KAuCl4 (P21/c): calculated and measured properties

Volume: calculated: PET-OMat-S (machine-learned potential) 31.31 Å³/atom; PET-OMAD-S+D3(BJ) (machine-learned potential) 25.37 Å³/atom; optB88-vdW 27.41 Å³/atom; PET-OMAD-S (machine-learned potential) 28.05 Å³/atom; LDA 24.91 Å³/atom; r2SCAN+rVV10 26.94 Å³/atom; PBEsol 27.89 Å³/atom; r2SCAN 28.37 Å³/atom; HSE06 30.73 Å³/atom | lab: 27.61 Å³/atom (diffraction)
Formation energy: calculated: optB88-vdW -1.158 eV/atom; PBEsol -0.983 eV/atom; HSE06 -0.999 eV/atom; r2SCAN -1.125 eV/atom; PET-OMAD-S+D3(BJ) (machine-learned potential) -1.019 eV/atom; PET-OMat-S (machine-learned potential) -1.126 eV/atom; PBE -0.963 eV/atom; r2SCAN+rVV10 -1.166 eV/atom; LDA -1.1 eV/atom | lab: -609 kJ/mol, or -1.052 eV/atom (formation enthalpy, isoperibol solution calorimetry)
Density: calculated: r2SCAN+rVV10 3.88 g/cm³; r2SCAN 3.665 g/cm³; PBEsol 3.761 g/cm³ | lab: 3.75 g/cm³ (monoclinic); 3.79 g/cm³ (pycnometry)